Calculated properties

[PBEsol] Mn5Ge3 [P63/mcm], on the lattice of Mn5Si3: magnetization M = 1.47 μB per atom [lab value: Mn5Ge3 (P63/mcm): net moment = 1.62 μB/atom (on a bulk sample)]
[PBE+D3(BJ)] W3MoTe8 [Pm]: V/N = 24.6 Å³ per atom
[PBE] CrInO3 [Pna21], spins ferromagnetic: magnetization M = 0.60 μB per atom
[PBEsol] Ca3CS [Pm-3m]: V/N = 22.8 Å³ per atom